At the DFT-r2SCAN level, Cd₅S₃Se₂ (R3m) (+2% biaxial strain parallel to (0001)) shows an a of 4.311 Å, a cell length c of 50.92 Å, a theoretical density of 4.962 g/cm3, a nearest-neighbor distance averaged over all atoms of 2.580 Å, a minimum distance from Cd to its nearest neighbors of 2.551 Å and a maximum first-shell bond length around cadmium of 2.663 Å. In the lab, TiCo3 (Pm-3m) shows a volume of 11.80 Å³/atom (diffraction). According to DFT (LDA), gamma′-TiCo₃ (remark: doubtful) has a mean atomic volume of 11 Å³/atom.